Simulation summary

Crystal; Space group; Case; lab value; Theory; Remark; Result
Pt3NbTa; P4mm; -; -; r²SCAN+rVV10; doubtful: it includes the strain energy of another functional's geometry; formation energy per atom -0.7 eV atom⁻¹
Ba3Hg4Ge2; C2/m; -; -; PET-MAD-S 1.6 (machine-learned potential); -; volume per atom 31 Å³ per atom
Sc3As2Te; P63/mmc; -; -; GGA-PBEsol; -; average DOS within approximately ±0.4 eV of the Fermi level 0.300 states/eV per atom
hexagonal YSi2; -; +3.38% [1-100]/[11-20] shear strain; -; GGA-PBEsol; -; "average DOS within approximately ±0.2 eV of the Fermi level 0.576 states/eV per atom; Fermi-surface average of vF 6.762 10⁵ m/s"
BaGa2Se4; Cccm; +2.25% biaxial strain in the (010) plane; -; SCAN; -; direction-averaged hole mass mh (harmonic mean) 0.629 m_0
PtO2; -; sheet; -; GGA-PBEsol; -; "mean nearest-neighbor separation 2.024 Å; out-of-plane distance between the outermost atoms 1.860 Å; lattice constant a 3.113 Å; ⟨dNN⟩ (Pt site, 6-fold coordination) 2.024 Å"
Ti2CoS4; C2/m; at a pressure of 2 GPa; -; PET-OMat-S (machine-learned potential); -; volume per atom 15 Å³ per atom
In2ScB2N5; Cm; -; -; r²SCAN; -; volume per atom 11 Å³ per atom
PbPtH6; R-3m; -; -; B1WC; -; calculated direct band gap 3.841 eV
AlRb3F6; I4/m; -; -; PET-MAD-S 1.6 (machine-learned potential); -; lowest zone-centre optic mode frequency (negative when imaginary) 41.44 cm⁻¹
C16H22Br6F2N2Sn; P-1; -; optical gap = 2.58 eV; DD-PBE0; -; calculated direct band gap 3.986 eV
CoPd5Si3; I-4m2; -; -; PET-OMat-S (machine-learned potential); -; formation energy per atom -0.6 eV atom⁻¹
MoMnAs2; Pmn21; parallel magnetic moments; -; DFT-LDA; -; largest atomic spin magnetic moment 2.328 μB
CeTi2B2; I4/mmm; -; -; MACE-MPA-0 (machine-learned potential); -; lowest zone-centre optic mode frequency (negative when imaginary) 86.95 cm⁻¹
ZnTe; R3m; -; ZnTe (F-43m): electron mass = 0.124 m_e (conduction band edge); HSE; -; average electron effective mass 0.12 m_0
SiGe5N8; Pm; +5.4% [001]/[010] shear strain; -; evGW0@r²SCAN; -; calculated direct band gap 4.793 eV
W3V4; R-3m; -; -; MACE-MPA-0 (machine-learned potential); -; formation energy per atom -0.1 eV atom⁻¹
W3NbS2Se6; P-6m2; -; -; r²SCAN+D3(BJ); doubtful: it includes the strain energy of another functional's geometry; formation energy per atom -0.8 eV atom⁻¹
HfSn2S6; -; nanosheet; -; r²SCAN; -; E_vac − E_VBM 7.0 eV
NiFe4Mn4; I4/mmm; -; -; MACE-MPA-0 (machine-learned potential); -; formation energy per atom 0.1 eV atom⁻¹
AlMn; P4/mmm; -; AlMn (τ, P4/mmm): ordered moment = 1.94 μB (for Mn); r²SCAN; -; "average DOS within approximately ±0.2 eV of the Fermi level 0.510 states/eV per atom; Fermi-surface average of vF 5.298 10⁵ m/s; spin polarization around the Fermi energy -45.37 %; largest atomic spin magnetic moment 2.719 μB"
Ga2ZnS2TeSe; P1; -; -; HSE; -; "calculated direct band gap 2.505 eV; median energy of optical excitations 6.319 eV"
Ta3NbRu3Co; Amm2; +1.5% shear strain between [100] and [001]; -; AM05; -; calculated band gap 0.0 eV
Sr2CaCoS6; P21/c; on the lattice of Sr2CaIrS6; -; GGA-PBEsol; -; "isotropic aggregate VP 4.503 km/s; polycrystalline transverse sound velocity 2.324 km/s; elastic Debye temperature θD 277.4 K"